[r2SCAN] Zn8TeSe2S5 (space group P-4): calculated band gap = 2.12 eV
[HSE06] SrZnO2 (space group Pnma): calculated band gap = 3.85 eV [measured: SrZnO2 (Pnma): band gap = 3.95 eV (nanostructure, optical absorption edge)]
[r2SCAN] Ta3MoNi2B4 (space group Cm): calculated band gap = 0.00 eV
[HSE06] BiMgZnInO6 (space group R3): calculated band gap = 2.34 eV
[r2SCAN] NaY13Mg4Zr2Re2Rh18 (space group P4/mmm): calculated band gap = 0.00 eV
[rev-vdW-DF2] Mo3N2 (space group R-3m): calculated band gap = 0.00 eV
[DD-r2SCANH with spin-orbit coupling] Na5Mg6Zn4Al5S20 (space group Cm): calculated band gap = 2.82 eV
[HSE06] monoclinic In2Ge2O7: calculated band gap = 3.86 eV [measured: band gap = 4.43 eV]
[r2SCAN] Zr18Mo8B3 (space group C2/m): calculated band gap = 0.00 eV
[G0W0 with spin-orbit coupling] palmierite-type Ba3Nb2O8: calculated band gap = 6.71 eV
[HSE06] Sr4Cd4SbAs3F4 (space group P4mm): calculated band gap = 1.62 eV
[r2SCAN] TiTaB3 (space group Cmcm): calculated band gap = 0.00 eV
[an optimally tuned hybrid with spin-orbit coupling] In3ClF2 (space group R3): calculated band gap = 2.55 eV
[GW (G0W0 from r2SCAN)] NaSi2N3 (space group P31): calculated band gap = 6.38 eV
[G0W0 with spin-orbit coupling] rutile GeO2 (space group P42/mnm): calculated band gap = 4.40 eV [measured: band gap = 4.68 eV (rutile, 10 K, optical absorption)]
[HSE06] Cd9O2S7 (space group P-4m2): calculated band gap = 1.30 eV